orthorhombic BiOF (space group No. 62); r2SCAN meta-GGA; dE_g/dP: -2.5 meV/GPa; calculated bandgap volume deformation potential α$_V$: 0.13 eV; calculated volume deformation potential of the minimum direct band gap: -0.30 eV; hydrostatic bulk modulus: 51.7 GPa
CuAuAl2Se4 (space group I-42m); r2SCAN meta-GGA; dE_g/dP: 59.3 meV/GPa; calculated bandgap volume deformation potential α$_V$: -4.19 eV; calculated volume deformation potential of the minimum direct band gap: -4.19 eV; hydrostatic bulk modulus: 70.7 GPa
BaCrTeO6 (space group C2); r2SCAN meta-GGA; dE_g/dP: -5.3 meV/GPa; calculated bandgap volume deformation potential α$_V$: 0.49 eV; calculated volume deformation potential of the minimum direct band gap: 0.40 eV; fractional change in magnetic moment per fractional change in volume: 0.26; hydrostatic bulk modulus: 92.3 GPa
C2H4CuN8O2 (space group P-1); r²SCAN+rVV10; dE_g/dP: 6.0 meV/GPa; calculated bandgap volume deformation potential α$_V$: -0.18 eV; calculated volume deformation potential of the minimum direct band gap: -0.21 eV; fractional change in magnetic moment per fractional change in volume: 0.00; hydrostatic bulk modulus: 30.1 GPa
triclinic Na$_3$LiTeO$_5$ (space group No. 2); r2SCAN meta-GGA; dE_g/dP: 50.3 meV/GPa; calculated bandgap volume deformation potential α$_V$: -2.93 eV; hydrostatic bulk modulus: 58.2 GPa
BaMn2Fe4O11 (space group Cc); r²SCAN+U; dE_g/dP: -5.6 meV/GPa; calculated bandgap volume deformation potential α$_V$: 0.89 eV; calculated volume deformation potential of the minimum direct band gap: -0.55 eV; fractional change in magnetic moment per fractional change in volume: 0.19; hydrostatic bulk modulus: 159 GPa
orthorhombic LiH$_2$PO$_4$ (space group No. 33); r2SCAN meta-GGA; dE_g/dP: 96.0 meV/GPa; calculated bandgap volume deformation potential α$_V$: -3.24 eV; calculated volume deformation potential of the minimum direct band gap: -3.24 eV; hydrostatic bulk modulus: 33.7 GPa
triclinic (C$_6$H$_8$N$_2$)(C$_6$I$_2$F$_4$) (space group No. 2); r²SCAN+rVV10; dE_g/dP: -129 meV/GPa; calculated bandgap volume deformation potential α$_V$: 1.59 eV; calculated volume deformation potential of the minimum direct band gap: 1.53 eV; hydrostatic bulk modulus: 12.4 GPa
triclinic Tl(H$_2$S)(SH) (space group No. 2); r²SCAN+rVV10; dE_g/dP: -172 meV/GPa; calculated bandgap volume deformation potential α$_V$: 1.69 eV; calculated volume deformation potential of the minimum direct band gap: 1.79 eV; hydrostatic bulk modulus: 9.9 GPa
monoclinic AgW$_3$O$_9$F (space group No. 9); r2SCAN meta-GGA; dE_g/dP: -40.7 meV/GPa; calculated bandgap volume deformation potential α$_V$: 4.68 eV; calculated volume deformation potential of the minimum direct band gap: 4.61 eV; hydrostatic bulk modulus: 115 GPa
rhombohedral Ca$_6$Cr$_2$N$_6$H (space group No. 148); r2SCAN meta-GGA; dE_g/dP: -16.3 meV/GPa; calculated bandgap volume deformation potential α$_V$: 1.54 eV; calculated volume deformation potential of the minimum direct band gap: 0.81 eV; fractional change in magnetic moment per fractional change in volume: 3.91; hydrostatic bulk modulus: 94.5 GPa
tetragonal ZnSnSb$_2$ (space group No. 122); r²SCAN+rVV10; dE_g/dP: 101 meV/GPa; calculated bandgap volume deformation potential α$_V$: -5.06 eV; calculated volume deformation potential of the minimum direct band gap: -5.06 eV; hydrostatic bulk modulus: 50.2 GPa; vs lab value: bulk modulus = 52.6 GPa (polycrystal, from pulse-echo speeds of sound extrapolated to zero porosity)
CaMg2AsP (space group P3m1); r2SCAN meta-GGA; dE_g/dP: -24.0 meV/GPa; calculated bandgap volume deformation potential α$_V$: 1.39 eV; hydrostatic bulk modulus: 57.7 GPa
tetragonal RbAuC$_2$ (space group No. 123); r2SCAN meta-GGA; dE_g/dP: -85.5 meV/GPa; calculated bandgap volume deformation potential α$_V$: 1.69 eV; calculated volume deformation potential of the minimum direct band gap: 1.75 eV; hydrostatic bulk modulus: 19.8 GPa
orthorhombic Nd$_2$ZrSe$_5$ (space group No. 62); r2SCAN meta-GGA (remark: 4f levels left out); dE_g/dP: -19.0 meV/GPa; calculated bandgap volume deformation potential α$_V$: 1.35 eV; calculated volume deformation potential of the minimum direct band gap: 1.35 eV; hydrostatic bulk modulus: 70.8 GPa
FeAsTe (space group P21/c); r2SCAN meta-GGA; dE_g/dP: 11.3 meV/GPa; calculated bandgap volume deformation potential α$_V$: -1.33 eV; calculated volume deformation potential of the minimum direct band gap: -1.33 eV; hydrostatic bulk modulus: 117 GPa
triclinic AgS$_2$O$_7$ (space group No. 2); r2SCAN meta-GGA; dE_g/dP: 40.8 meV/GPa; calculated bandgap volume deformation potential α$_V$: -1.10 eV; calculated volume deformation potential of the minimum direct band gap: -1.09 eV; fractional change in magnetic moment per fractional change in volume: -0.45; hydrostatic bulk modulus: 27.0 GPa
rhombohedral GaSb (space group No. 166); r²SCAN+rVV10; dE_g/dP: -0.1 meV/GPa; calculated bandgap volume deformation potential α$_V$: 0.01 eV; calculated volume deformation potential of the minimum direct band gap: -7.02 eV; hydrostatic bulk modulus: 53.7 GPa; vs lab value: GaSb (F-43m): pressure slope of the gap = 145 meV/GPa (direct gap); GaSb (zincblende, F-43m): bulk modulus = 56.3 GPa
rhombohedral Y$_2$CS (space group No. 166); r2SCAN meta-GGA; dE_g/dP: -27.7 meV/GPa; calculated bandgap volume deformation potential α$_V$: 3.04 eV; calculated volume deformation potential of the minimum direct band gap: 3.19 eV; hydrostatic bulk modulus: 110 GPa
BaB4O6F2 (space group P21/c); r2SCAN meta-GGA; dE_g/dP: 139 meV/GPa; calculated bandgap volume deformation potential α$_V$: -5.34 eV; calculated volume deformation potential of the minimum direct band gap: -5.93 eV; hydrostatic bulk modulus: 38.5 GPa
trigonal Cs$_4$Au$_6$S$_5$ (space group No. 157); r²SCAN+rVV10; dE_g/dP: -35.8 meV/GPa; calculated bandgap volume deformation potential α$_V$: 0.60 eV; calculated volume deformation potential of the minimum direct band gap: 0.48 eV; hydrostatic bulk modulus: 16.9 GPa
triclinic Sr$_{16}$Mn$_8$O$_{29}$ (space group No. 1); r²SCAN+U; dE_g/dP: 26.1 meV/GPa; calculated bandgap volume deformation potential α$_V$: -2.95 eV; calculated volume deformation potential of the minimum direct band gap: -2.84 eV; fractional change in magnetic moment per fractional change in volume: 0.26; hydrostatic bulk modulus: 113 GPa
orthorhombic As$_2$SO$_6$ (space group No. 18); r²SCAN+rVV10; dE_g/dP: -37.8 meV/GPa; calculated bandgap volume deformation potential α$_V$: 1.01 eV; calculated volume deformation potential of the minimum direct band gap: -0.84 eV; hydrostatic bulk modulus: 26.6 GPa
monoclinic Cu$_2$HgSiSeS$_3$ (space group No. 8); r2SCAN meta-GGA; dE_g/dP: 42.1 meV/GPa; calculated bandgap volume deformation potential α$_V$: -3.21 eV; calculated volume deformation potential of the minimum direct band gap: -3.21 eV; hydrostatic bulk modulus: 76.1 GPa
hexagonal Ce$_3$AlVS$_7$ (space group No. 173); r2SCAN meta-GGA; dE_g/dP: -16.9 meV/GPa; calculated bandgap volume deformation potential α$_V$: 1.00 eV; calculated volume deformation potential of the minimum direct band gap: 0.42 eV; fractional change in magnetic moment per fractional change in volume: 0.27; hydrostatic bulk modulus: 58.8 GPa
orthorhombic Sm(OH)$_2$Cl (space group No. 62); r2SCAN meta-GGA (remark: 4f levels left out); dE_g/dP: 39.0 meV/GPa; calculated bandgap volume deformation potential α$_V$: -1.82 eV; calculated volume deformation potential of the minimum direct band gap: -1.82 eV; hydrostatic bulk modulus: 46.7 GPa
triclinic C$_{12}$H$_{30}$N$_2$O$_{14}$ (space group No. 2); r²SCAN+rVV10; dE_g/dP: -68.3 meV/GPa; calculated bandgap volume deformation potential α$_V$: 0.82 eV; calculated volume deformation potential of the minimum direct band gap: 0.90 eV; hydrostatic bulk modulus: 12.0 GPa
Tl2Te3O7 (space group P-1); r2SCAN meta-GGA; dE_g/dP: -67.8 meV/GPa; calculated bandgap volume deformation potential α$_V$: 1.50 eV; calculated volume deformation potential of the minimum direct band gap: 1.05 eV; hydrostatic bulk modulus: 22.2 GPa
MgScVS4 (space group Imma); r2SCAN meta-GGA; dE_g/dP: -27.4 meV/GPa; calculated bandgap volume deformation potential α$_V$: 2.16 eV; calculated volume deformation potential of the minimum direct band gap: 2.04 eV; fractional change in magnetic moment per fractional change in volume: 0.26; hydrostatic bulk modulus: 78.8 GPa
tetragonal Fe$_2$AlO$_4$ (space group No. 119); r²SCAN+U; dE_g/dP: 1.2 meV/GPa; calculated bandgap volume deformation potential α$_V$: -0.24 eV; calculated volume deformation potential of the minimum direct band gap: -0.29 eV; fractional change in magnetic moment per fractional change in volume: 0.05; hydrostatic bulk modulus: 208 GPa
tetragonal Ca$_2$AlNbO$_6$ (space group No. 87); r2SCAN meta-GGA; dE_g/dP: 16.2 meV/GPa; calculated bandgap volume deformation potential α$_V$: -3.02 eV; calculated volume deformation potential of the minimum direct band gap: -3.15 eV; hydrostatic bulk modulus: 186 GPa
monoclinic Nd$_4$B$_4$O$_{11}$F$_2$ (space group No. 15); r2SCAN meta-GGA (remark: 4f levels left out); dE_g/dP: 22.5 meV/GPa; calculated bandgap volume deformation potential α$_V$: -3.39 eV; calculated volume deformation potential of the minimum direct band gap: -3.98 eV; hydrostatic bulk modulus: 151 GPa